Simulation summary

When KPd2As2 in I4/mmm is calculated with Meep, on r2SCAN+rVV10, the photomask dense-line image contrast is 96.5 % and the mask-induced best-focus difference between two pitches is 6.3 nm.
We ran AMSET without the carriers' screening of phonons (r2SCAN's bands fitted to HSE06's, with spin-orbit coupling) on CaGeTe2 in R-3m, rhombohedral (temperature: 300, bands: hse06, carriers: electrons, doping: 19) and found that its thermoelectric power from AMSET for 10¹⁹ electrons/cm³ at room temperature is -190 uV/K, its n-type PF_max at room temperature calculated with AMSET is 6.3 μW/(cm K²), its peak n-type thermoelectric power factor S²σ at room temperature along the most favorable axis, from AMSET is 8.3 μW/(cm K²), its n-type power factor anisotropy at room temperature (AMSET, best-axis peak over worst-axis value at the same doping) is 3.9 and its ZT at optimal n-type doping (T = 300 K, assumed κL) is 0.13.
We ran the Boltzmann equation for a metal (on r2SCAN's electron-phonon coupling, with PBEsol's spin-orbit correction) on Ti10In3Sb3 in P-62m, hexagonal and found that its electronic mean free path ℓ at room temperature from r²SCAN, with any spin–orbit coupling correction included is 2.9 nm, its r2SCAN electron-phonon resistivity at room temperature, SOC-corrected where applicable is 109.98 μΩ·cm, its electrical resistivity of a square nanowire 8 nm wide at room temperature (r2SCAN, with any SOC correction) is 67.1 μΩ·cm, its electron momentum relaxation time at room temperature (Drude model) is 12.6 fs, its ρ_max/ρ_min over directions (r2SCAN, SOC-corrected where applicable) is 3.45 and its r2SCAN electron-phonon resistivity at room temperature in the lowest-resistivity direction, including any SOC correction is 57.89 μΩ·cm.
We ran r2SCAN+rVV10 on the (001) ordered Mg0.75Cd0.25Te surface in P-4m2, tetragonal and found that its surface energy per unit area is 0.46 J m⁻².
We ran r2SCAN on CuAlOSe in P4/nmm, tetragonal and found that its V/N is 13.6 A^3/atom.
When BaBi2O4 in C2/m is calculated with Boltzmann equation in r2SCAN+rVV10, the off-diagonal share of the lattice thermal conductivity at room temperature from r2SCAN Boltzmann transport is 12.96 %, the max/min LTC anisotropy at room temperature (DFT-r2SCAN + BTE) is 5.54, the smallest principal value of the lattice thermal conductivity tensor at room temperature from the Boltzmann transport equation with r²SCAN is 0.91 W/m·K, the r2SCAN Boltzmann-equation mean phonon linewidth relative to frequency at room temperature is 3.63 % and the isotropically averaged lattice contribution to the thermal conductivity at room temperature (vdW-corrected r2SCAN) is 2.44 W/m·K.
We ran r2SCAN on PbNbO3 in Imma and found that its heat of formation is -2.17 eV atom⁻¹.
We ran r2SCAN on Ga3SiCN3 in Pm, monoclinic and found that its mass per unit volume is 5.48 g/cm3, its decomposition energy ΔEd (compound minus competing phases) is 52 meV/atom and its E_coh is 4.99 eV atom⁻¹.
When La6ZnSi2 in Ama2, orthorhombic (spin-orbit: if heavy) is calculated with linear response in r2SCAN, the dimensionless e-ph coupling constant is 1.32.
When the (10-10) NaPrPb surface in P63/mmc, hexagonal is calculated with r2SCAN, the work function is 1.95 eV.
We ran r2SCAN+DMFT at 600 K with no U on the anions, paramagnetic, from the conductivity under 0.5 eV on Ti6ON in P-31c, trigonal and found that its DMFT plasma frequency from the optical conductivity below 0.5 eV is 2.77 eV.
We ran the Boltzmann equation for a metal (on r2SCAN's electron-phonon coupling, with PBEsol's spin-orbit correction) on HfZrSb in Pnma and found that its electronic mean free path ℓ at room temperature from r²SCAN, with any spin–orbit coupling correction included is 3.6 nm, its phonon-limited electrical resistivity at room temperature is 63.02 μΩ·cm, its electrical resistivity of a square nanowire 8 nm wide at room temperature (r2SCAN, with any SOC correction) is 64.8 μΩ·cm, its electron transport relaxation time τtr at room temperature (Drude model, r2SCAN, incl. any SOC correction) is 9.9 fs, its ρ_max/ρ_min over directions (r2SCAN, SOC-corrected where applicable) is 1.67 and its r2SCAN electron-phonon resistivity at room temperature in the lowest-resistivity direction, including any SOC correction is 47.91 μΩ·cm.
We ran r2SCAN on the (401) BaBiBS4 surface in C2/m, monoclinic and found that its surface energy per unit area is 0.20 J m⁻².
We ran HSE06 on NaLa5Mg4W4O24 in Cm, monoclinic and found that its computed energy band gap is 4.60 eV.
We ran r2SCAN on GeSe2 in Fdd2 and found that its shear modulus of elasticity is 10 GPa and its modulus of elasticity is 23 GPa. In experiments on GeSe2 (amorphous), the shear modulus is 11 GPa and the Young's modulus is 27.5 GPa.
We ran AMSET without the carriers' screening of phonons (r2SCAN's bands fitted to HSE06's, with spin-orbit coupling) on Bi2SeS2 in R-3m and found that its electron mobility at room temperature (AMSET) is 206 cm²/Vs, its n-type PF_max at room temperature calculated with AMSET is 3.2 μW/(cm K²), its thermoelectric power from AMSET for 10¹⁹ electrons/cm³ at room temperature is -117 uV/K, its ZT at optimal n-type doping (T = 300 K, assumed κL) is 0.09, its second-best-axis μn at room temperature computed with AMSET is 284 cm²/Vs and its Fröhlich scattering rate for electrons in the pristine material at room temperature is 48.5 per ps. When Bi2SeS2 (Pnma) is measured, the electron mobility is 21.1 cm²/(V s) (polycrystal, 99% dense, 6e+18 carriers per cm³, 295 K, Hall mobility, van der Pauw Hall effect).
We ran r2SCAN+rVV10 on FeCo3Ge in Cmcm, orthorhombic and found that its shear modulus of elasticity is 101 GPa and its modulus of elasticity is 259 GPa.
When the (110) cubic antiperovskite Ca3PN surface (same facet, different termination) is calculated with r2SCAN (remark: may be polar), the surface energy per unit area is 1.77 J m⁻².
When the (100) AsTeSe4 surface in C2/m, monoclinic is calculated with r2SCAN+rVV10, the work function is 5.55 eV.
We ran r2SCAN on BaAl4O7 in C2/c, monoclinic (temperature: 300) and found that its lattice contribution to the thermal conductivity at room temperature (directional average, single isotope per element, r2SCAN + BTE) is 6.99 W/m·K, its 4-phonon to total scattering rate ratio for heat-carrying modes (phonon BTE, r2SCAN, 300 K) is 6.2 % and its mean free path above which phonons carry half of the heat at room temperature (Boltzmann transport, r²SCAN) is 44.8 nm.
When YAuSb in P63/mmc, hexagonal is calculated with r2SCAN, the mass per unit volume is 9.17 g/cm3, the decomposition energy ΔEd (compound minus competing phases) is 12 meV/atom, the E_coh is 4.35 eV atom⁻¹ and the density of states at the Fermi energy is 0.04 per eV per atom.
We ran HSE06+D3 on Sm2O2Se in P-3m1 (remark: 4f moments left out) and found that its net magnetic moment μ is 0.00 μ_B/atom.
When CaCdSn2As4 in I-4, tetragonal is calculated with r2SCAN+rVV10, the bulk modulus K is 50 GPa.
When CaMgO2 (calcium magnesium oxide) in P-4m2, tetragonal is calculated with HSE06, the heat of formation is -2.66 eV atom⁻¹.